PBEsol gives Sn₂GeSiO₈ (space group Cmmm) (-2% uniaxial deformation along [010]) a mean electron mass of 0.23 m_e.
In the lab, Ga2O3 (alpha (corundum, rhombohedral), R-3c) shows an electron mass of 0.316 m_e (film, along c, infrared ellipsometry). PBEsol gives α-Ga₂O₃ (space group R-3c) (-1.2% uniaxial deformation along [11-20]) a mean electron mass of 0.23 m_e.
r2SCAN gives Cs2SrV4O12 (space group P4/mmm) a mean electron mass of 2.39 m_e.
LDA+U predicts that ordered Ge₀.₅Si₀.₅O₂ (space group P6₃mc) has a mean electron mass of 0.62 m_e.
PBE predicts that Zn₂MgSe₃ (space group Imm2) has a mean electron mass of 0.13 m_e.
r2SCAN predicts that Ga₄CdZnSe₈ (space group C2) has a mean electron mass of 0.17 m_e.
r2SCAN predicts that Sn₅MgO₆ (space group P4mm) has a mean electron mass of 0.39 m_e.
AM05 predicts that TiZrPb₂O₆ (space group P4mm) (-3% biaxial strain parallel to (001)) has a mean electron mass of 0.84 m_e.
r2SCAN+D3(BJ)-ATM predicts that Ga₂LiNaSe₄ (space group C222₁) (+1.5% strain along [010], no Poisson relaxation) has a mean electron mass of 0.29 m_e.
PBE gives Sc2InAlO6 (space group R3) (on the lattice of Sc2GaAlO6) a mean electron mass of 0.55 m_e.
As measured, unstrained TiO2 (anatase, I41/amd) has an electron mass of 1 m_e (approximate). PBEsol gives TiO₂ (space group P3₂21) (+1.6% biaxial strain parallel to (0001)) a mean electron mass of 1.14 m_e.
PBE predicts that ordered Hf₀.₇₅Zr₀.₂₅O₂ (space group I-42m) has a mean electron mass of 0.88 m_e.
PBEsol predicts that Cu2GaAlO4 (space group P2/m) has a mean electron mass of 0.54 m_e.
PBE gives Sn₂HfPb₃O₉ (space group Cmmm) (remark: doubtful) a mean electron mass of 0.31 m_e.
LDA predicts that LiH₂AlCO₅ (space group Imma) has a mean electron mass of 2.13 m_e.
revPBE+D3(BJ) predicts that InGaAl4N6 (space group P3m1) (at 10 GPa) has a mean electron mass of 0.41 m_e.
As measured, SiC (α, wurtzite, P63mc) has an electron mass of 0.6 m_e. PBEsol gives 19H-SiC (space group P3m1) a mean electron mass of 0.41 m_e.
PBEsol gives PbSb₂O₆ (space group P-31m) a mean electron mass of 0.40 m_e.
r2SCAN gives YB3O6 (space group Ibam) (+2.4% biaxial strain in the (100) plane, other dimensions held) a mean electron mass of 1.09 m_e.
r2SCAN gives ZnSiO₃ (space group Imm2) a mean electron mass of 0.36 m_e.
r2SCAN predicts that ordered AlSb₀.₇₅As₀.₂₅ (space group P-43m) has a mean electron mass of 0.18 m_e.
PBEsol gives SnTiCd₂O₆ (space group R3) (+2% biaxial strain parallel to (0001)) a mean electron mass of 0.32 m_e.
PBE gives ZrGeO₄ (space group Pmmm) a mean electron mass of 0.26 m_e.
PBE gives Se (space group P3121) (+2% uniaxial strain along [11-20]) a mean electron mass of 0.11 m_e.
mBJ predicts that Zn₄CdS₄Se (space group R3m) has a mean electron mass of 0.27 m_e.
AM05 predicts that HfGeSi₂O₈ (space group Imm2) (under an applied pressure of 10 GPa) has a mean electron mass of 0.41 m_e.
RPBE predicts that GaInO₃ (space group R32) (ε_biax = +2.4% in the (0001) plane, all other strains zero) has a mean electron mass of 0.11 m_e.
r2SCAN predicts that CsTlTiBr6 (space group P3m1) has a mean electron mass of 2.05 m_e.
PBEsol predicts that Sc₂BiLaO₆ (space group R32) has a mean electron mass of 0.48 m_e.
GFN1-xTB (tight binding) predicts that GeSnSi₄N₈ (space group P1) has a mean electron mass of 0.77 m_e.
PBEsol predicts that CHf₂O₆ (space group C2) has a mean electron mass of 1.59 m_e.
PBE+D3 predicts that GaInCu₂O₄ (space group P-3m1) has a mean electron mass of 0.45 m_e.